Crystal, Symmetry, System, Method, Result, measured
2H delafossite CuGaO2, -, -, GW (G₀W₀@PBE), calculated smallest direct gap 3.040 eV, "CuGaO2 (Pna21): band gap 1.47 eV (powder, diffuse reflectance absorption edge)"
ZrVS4, Pc, spins ferromagnetic, B3LYP, largest spin moment on one atom 1.258 μB, -